Calculated properties

Ti2Ir3Ru3 (P-3m1) | MACE-MPA-0 (machine-learned potential) | lowest Γ-point phonon frequency excluding acoustic modes (imaginary reported as negative) 75.74 1/cm
15R-silicon carbide, -1.6% axial strain in the [1-100] direction | MEAM (force field) | atomic volume 10.3 A^3/atom; vs observed: unstrained SiC (P3m1): volume = 10.35 Å³/atom (diffraction)
monoclinic TiSr2Ba2GeS8 (Pm, monoclinic) | DFT-r2SCAN | ΔEf -1.90 eV/atom
rhombohedral HgGeO3 (R-3c, rhombohedral) | optB86b-vdW (remark: doubtful: the gap is so narrow that the bands may be crossed or inverted) | theoretical smallest valence-to-conduction band gap at the same k-point 0.040 eV
orthorhombic Co5WTa2 (Pmmm, orthorhombic) | DFT-r2SCAN | atomic volume 12.6 A^3/atom
orthorhombic Au2CaSiSe4 (I222, orthorhombic) | DFT-HSE06 | theoretical smallest valence-to-conduction band gap at the same k-point 2.882 eV | harmonic mean of the directional hole effective masses 0.623 m₀
orthorhombic In3As2Sb (Immm, orthorhombic), +2% (001) biaxial strain | DFT-HSE06 | atomic volume 25.1 A^3/atom
rhombohedral Sr2AsBr (R-3m, rhombohedral), in the unit cell of Sr2AsCl | DFT (LDA) | theoretical smallest valence-to-conduction band gap at the same k-point 1.266 eV